DFT results

compound, symmetry, observed, method, remark, ΔHf [eV atom⁻¹]
GaAlNSb, Pmm2, -, GGA-PBE, doubtful, -0.15
Hf2NbN3, "I4/mmm, no. 139", -, GGA-PBE, -, -1.44
Hf2ZrNi3Si3, P21/m, -, GGA-PBE, -, -0.89
hafnium titanate, "C2/m, no. 12", "HfTiO4 (orthorhombic alpha-PbO2 type, disordered, Pbcn): formation enthalpy -2034 kJ/mol, or -3.513 eV/atom (powder, 298 K, oxide-melt solution calorimetry with tabulated oxide enthalpies)", GGA-PBEsol, -, -3.29
GST124, "R3m, no. 160", GeSb2Te4 (phase not stated): formation enthalpy -92 kJ/mol, LDA, -, -0.10
SiGeO4, "Cmmm, no. 65", -, LDA, doubtful: it includes the strain energy of another functional's geometry, -2.66
CePbAl2O6, "R32, no. 155", -, SevenNet-l3i5 (machine-learned potential), -, -2.64
TaMo3N4, "C2/m, no. 12", -, r²SCAN, -, -0.65
Sn3TiS4Se4, "P3m1, no. 156", -, PBE+D3(BJ), -, -0.63
Ge2Si5, "R3m, no. 160", -, PET-OMAD-S (machine-learned potential), -, 0.01
KAg2BN2, "I4/mmm, no. 139", -, PET-OMAD-S (machine-learned potential), -, 0.06
CuGaI3Br, Cm, -, optB88-vdW, doubtful: it includes the strain energy of another functional's geometry, -0.64
LaSc4Al2N7, "I4mm, no. 107", -, GGA-PBE, -, -1.41
SnWO5, Amm2, -, GGA-PBEsol, -, -1.83
LiSrZrNbO6, F-43m, -, SevenNet-l3i5 (machine-learned potential), -, -2.77
NaSr2O6Br, "Fm-3m, no. 225", -, MACE-MPA-0 (machine-learned potential), -, -1.54
BaZrNi8Sn2, "Cmmm, no. 65", -, MACE-MPA-0 (machine-learned potential), -, -0.14
W3MoSe2Te6, Pm, -, PBE+D3(BJ), -, -0.23
HfVCSi, R3m, -, GGA-PBEsol, -, -0.56
SnPbS2, "Pmn21, no. 31", -, rev-vdW-DF2, -, -0.61
Sr4Cd4Pb3Te3, "Cm, no. 8", -, PET-OMAD-S (machine-learned potential), -, -0.60
calcium nitride chloride, "P-3m1, no. 164", -, SevenNet-0+D3(BJ) (machine-learned potential), -, -1.73
monoclinic HfO2, P21/c, "formation enthalpy -1113 kJ/mol (monoclinic, 298 K)", r2SCAN+D3(BJ), -, -3.84
HfZrTi2Se8, C222, -, r²SCAN, -, -1.24